Zr2CH in R-3m | PET-OMat-S (machine-learned potential) | E_form -0.72 eV atom⁻¹
In3Se2S, 2D sheet | PBE0@PBE (remark: doubtful) | valence band maximum below the vacuum level 6.82 eV
Pb2GaHg2Pt in R-3m | r2SCAN | density of states N(E) averaged over approximately EF ± 0.2 eV 0.360 states/eV per atom
CsBiNb2O7 in P4/mmm | MACE-MPA-0 (machine-learned potential) | E_form -2.32 eV atom⁻¹
ordered W0.75Mo0.25S0.5Se1.5 in Pm, +3% axial strain in the [010] direction | MACE-MPA-0+D3(BJ) (machine-learned potential) | average volume per atom 20.4 A^3/atom
Hg6S5Se in P-4m2 | PET-OMAD-S+D3(BJ) (machine-learned potential) | E_form -0.21 eV atom⁻¹
CsGeI3 in R3m | r2SCAN (remark: without LO-TO splitting) | top zone-centre optical mode 159 cm^-1
ordered In0.5Sc0.25Al0.25N in R3m, (0001) in-plane biaxial strain of -1% | SevenNet-0 (machine-learned potential) | strain energy Es 2.700 meV atom⁻¹ | mean in-plane normal stress in the tension-positive convention -3.753 GPa
ZrTi3O8 in Immm | r2SCAN | unit-cell parameter a 6.084 Å | b-axis length 6.568 Å | lattice parameter c 6.636 Å | density 4.544 g cm⁻³ | average nearest-neighbor distance ⟨dNN⟩ 1.966 Å | minimum distance from Zr to its nearest neighbors 2.072 Å
ordered PbTe0.5S0.5 in P4/mmm, applied [110]–[001] shear of +5.4% | PBE | strain energy Es 4.386 meV atom⁻¹ | shear stress 0.826 GPa
Li3Fe3PdO8 in R-3m, -0.8% biaxial strain in the (0001) plane | r2SCAN | magnetization M 1.00 μ_B/atom
WP in P-6m2 | PET-OMat-S (machine-learned potential) | average volume per atom 14.6 A^3/atom; vs experiment: WP (Pnma): volume = 14.39 Å³/atom (diffraction)
Ga4Co in Im-3m | MACE-MPA-0 (machine-learned potential) | incompressibility 88 GPa
Al2Ga3InP2As4 in P1, -2% axial strain in the [100] direction | GFN1-xTB (tight binding) | strain energy Es 2.391 meV atom⁻¹ | σ (uniaxial, tension positive) -1.637 GPa
HgCu4Zr4Ge in Cmmm | SevenNet-0 (machine-learned potential) | G_Hill 28.71 GPa | isotropic Young's modulus in the Voigt–Reuss–Hill (VRH) scheme 80.49 GPa
Zn2SO4 in P2/c, (001) in-plane biaxial strain of +0.75% | MACE-MPA-0+D3(BJ) (machine-learned potential) | strain energy Es 0.155 meV atom⁻¹ | mean in-plane normal stress in the tension-positive convention 0.237 GPa